First-principles data

β-oxygen (O) | RPA@r2SCAN (remark: doubtful: the result may have an error that comes from the set-up or the analysis) | energy per atom referenced to the C2/m structure -33.47 meV/atom
Cd2Zn5Te7 (R3m, no. 160), biaxially strained by +1% in the (0001) plane | DFT-PBEsol | V/N 30.1 A^3/atom
ZrMnCoSn (F-43m, no. 216) | HISS | calculated VBM–CBM gap 1.29 eV
C4H8N10O8 (P-1, no. 2), pressure: 2 GPa | HSE06+D3(BJ) (remark: doubtful: the cell isn't fully relaxed) | calculated VBM–CBM gap 3.79 eV
Li6PO5I (F-43m, no. 216), biaxially strained by +2% in the (001) plane | DFT (LDA) | average electron effective mass 0.52 m_e
Ge4SO7 (R3) | CAM-B3LYP | calculated VBM–CBM gap 4.25 eV
Ni8AuCuSn2 (P3m1, no. 156) | MACE-MPA-0 (machine-learned potential) | elastic modulus C11 250.6 GPa | elastic modulus C12 137.3 GPa | elastic modulus C13 100.6 GPa | elastic modulus C33 271.6 GPa | elastic modulus C44 20.32 GPa
zinc diarsenide (ZnAs2) (I4_122, no. 98) | DFT-r2SCAN | calculated density 5.552 g/cm³ | mean nearest-neighbor separation 2.474 angstrom | lattice parameter a 7.649 angstrom | lattice constant c 4.401 angstrom | shortest Zn–X distance (X any atom) 2.554 angstrom [measured: ZnAs2 (monoclinic, P21/c): density 4.94 g/cm³]
WMo2Ni (R-3m) | DFT-HSE06 | density of states within about 0.2 eV of the Fermi energy 0.656 states/eV per atom | average Fermi velocity 5.512 10⁵ m/s
Ba2Pt3CuSn4 (P-4m2, no. 115) | PET-OMat-S (machine-learned potential) | E_form -0.67 eV per atom
barium hexafluororhodate(IV) (BaRhF6) (R-3m, no. 166) | AM05 (remark: doubtful: the smearing may have much effect on the result) | net magnetization 0.12 μB/atom
Pb3Cd2S3Te2 (R3m, no. 160), uniaxial strain ∥ [1-100]: -1.5% | PET-MAD-S 1.6 (machine-learned potential) | V/N 27.0 A^3/atom
Sr5B3O9F (Cm), on the lattice of Ca5B3O9F | DFT-PBEsol | average electron effective mass 0.59 m_e
Fe2Co2Pd5Au3 (Cm, no. 8) | DFT-r2SCAN | V/N 14.7 A^3/atom
Cs2MoI6 (P-3m1, no. 164) | PBEsol+SOC | net magnetization 0.22 μB/atom
BaSrZn2Cl8 (I-4, no. 82) | HSE06+BSE | binding energy Eb of the lowest-energy direct exciton 0.718 eV | lowest optically allowed excitonic transition energy 5.316 eV | absorption edge at α = 10 μm⁻¹ 5.154 eV | spectral reflectance at 589 nm 9.203 % | refractive index at a wavelength of 589 nm 1.871
Nb5C4N (R-3m), at 10 GPa | r2SCAN+SOC | V/N 10.8 A^3/atom
BaIn6Sn2 (P4/mmm) | PET-OMAD-S (machine-learned potential) (remark: doubtful: it relaxed to a cell whose proportions differ from the given one's by over 8%) | GH 5.91 GPa | Hill Young's modulus EH 16.84 GPa | elastic modulus C11 42.54 GPa | elastic modulus C12 30.57 GPa | elastic modulus C13 37.18 GPa | elastic modulus C33 47.00 GPa
Hg2SnGeP4 (I-4) | DFT-PBEsol (remark: without LO-TO splitting) | highest optical phonon frequency at Γ 357 cm^-1
Na2Te5 (C2/m) | DFT (LDA) (remark: doubtful: it includes the strain energy of another functional's geometry) | E_form -0.33 eV per atom
Ag3AsO4 (P-43n) | DFT-HSE06 (remark: doubtful) | calculated VBM–CBM gap 1.20 eV [measured: band gap 1.6 eV (powder)]
K2PbCd2Te4 (C2/m), +1% uniaxial strain along [100] | SevenNet-l3i5 (machine-learned potential) | V/N 37.5 A^3/atom
VGaO2 (R-3m, no. 166) | RPA@r2SCAN | E_form -1.84 eV per atom
NaAg2AlF6 (Fm-3m), at 6 GPa | GLLB-SC (remark: doubtful) | hole eff. mass (directional harmonic avg.) 2.603 m_e
Heusler MnPd2Sn | OFR2 | E_form -0.41 eV per atom
Ga3B3As4P2 (P3m1, no. 156) | DFT-r2SCAN | hole eff. mass (directional harmonic avg.) 0.246 m_e
Fe2Cu3Ge (P6_3/mmc, no. 194) | DFT-PBEsol | net magnetization 0.84 μB/atom
ordered Ga0.4Sc0.6N (C2/m, no. 12), biaxially strained by +1% in the (010) plane | DFT-HSE06 | calculated lowest direct bandgap 2.707 eV
Lu6O3N2 (C2/m, no. 12) | SevenNet-l3i5 (machine-learned potential) | V/N 14.2 A^3/atom
Heusler MnCo2Ge, biaxially strained by +3% in the (001) plane | PBEsol+SOC | calculated VBM–CBM gap 0.00 eV [measured: unstrained MnCo2Ge (L21 Heusler, Fm-3m): band gap 0 eV (metallic, no gap)]
SnInBiTe4, two-dimensional (2D) nanosheet, uniaxial Δa/a0 = +2%, with a the shortest lattice vector | GW (G0W0@PBE) | calculated lowest direct bandgap 1.092 eV
Mn6SiC2F6 (P-31m, no. 162) | DFT (LDA) | density of states within about 0.4 eV of the Fermi energy 0.393 states/eV per atom | spin polarisation near the Fermi level -7.26 % | largest atomic spin magnetic moment 3.595 Bohr magnetons